{"formula": "hexagonal Mo1 Nb2 P5 Ta2", "sg": "P-6m2", "case": "under uniaxial strain of -0.75% in the [11-20] direction", "xc": "DFT (r2SCAN)", "volume [Å³/atom]": 15.5}
{"formula": "orthorhombic Cd2 Pb2 Se1 Te3", "sg": "Fmm2", "xc": "SOGGA11-X", "calculated band gap [eV]": 2.52}
{"formula": "tetragonal Co5 Cr1 Cu2", "sg": "I4/mmm", "xc": "DFT (PBEsol)", "remark": "doubtful", "magnetic moment [μB/atom]": 0.50}
{"formula": "cubic Co2 Ge1 Mn1", "sg": "Fm-3m", "case": "(001) biaxial strain, ε = -1.5%", "xc": "MS-PBEl", "density of states within about 0.2 eV of the Fermi level [states/eV per atom]": 0.326, "mean Fermi velocity [10⁵ m/s]": 4.950, "spin polarisation near the Fermi level [%]": 98.10, "largest spin moment on one atom [μB]": 3.111, "energy relative to the unstrained cell [meV/atom]": 4.649, "mean in-plane stress, positive in tension [GPa]": -4.324, "experiment": "unstrained Co2 Ge1 Mn1 (Fm-3m): ordered moment = 3.25 μB (for Mn, XMCD)"}
{"formula": "trigonal O6 Ra1 Sb2", "sg": "P-31m", "case": "(0001) biaxial strain, ε = +3%", "xc": "SCAN0", "calculated band gap [eV]": 4.96}
{"formula": "tetragonal Cu1 Fe1 Pd6", "sg": "P4/mmm", "xc": "DFT (PBEsol)", "remark": "without LO-TO splitting", "highest zone-center phonon [cm-1]": 235}
{"formula": "monoclinic CH7N7O4", "sg": "Pc", "xc": "r2SCAN+D3(BJ)", "volume [Å³/atom]": 8.9, "experiment": "volume = 9.59 Å³/atom (293 K, diffraction)"}
{"formula": "tetragonal Ge2 Mo2 W1", "sg": "P4/mbm", "case": "lattice fixed to that of Ti2WGe2", "xc": "SOGGA", "density of states within about 0.2 eV of the Fermi level [states/eV per atom]": 0.747}
{"formula": "double perovskite Ba2MgUO6", "case": "(111) biaxial strain, ε = +1%", "xc": "DFT (r2SCAN)", "remark": "without LO-TO splitting", "highest zone-center phonon [cm-1]": 741, "experiment": "unstrained Ba2MgUO6 (Fm-3m): highest zone-centre phonon = 753 cm⁻¹ (powder, Raman)"}
{"formula": "tetragonal Cs1 K2 O2 Rh1", "sg": "I4/mmm", "case": "(001) biaxial strain, ε = +3%", "xc": "mBJ", "magnetic moment [μB/atom]": 0.33}
{"formula": "SnSi2O6", "sg": "C222", "xc": "MACE-MPA-0 (machine-learned potential)", "formation energy [eV/atom]": -2.45}
{"formula": "trigonal Cd5 Pb1 Se4 Te2", "sg": "P3m1", "xc": "DFT (r2SCAN)", "volume [Å³/atom]": 32.7}
{"formula": "orthorhombic S3 Sn4 Te1", "sg": "Cmmm", "case": "under an applied pressure of 6 GPa", "xc": "r2SCAN+rVV10", "calculated band gap [eV]": 0.00}
{"formula": "Si2H4O2SSe", "sg": "Pc", "case": "at 2 GPa", "xc": "rVV10", "volume [Å³/atom]": 13.2}
{"formula": "tetragonal carbon diselenide", "sg": "P42/mnm", "case": "under an applied pressure of 2 GPa", "xc": "rVV10", "remark": "without LO-TO splitting", "highest zone-center phonon [cm-1]": 1228}
{"formula": "MgSn4N5", "sg": "Immm", "xc": "DFT (PBEsol)", "bulk modulus [GPa]": 142}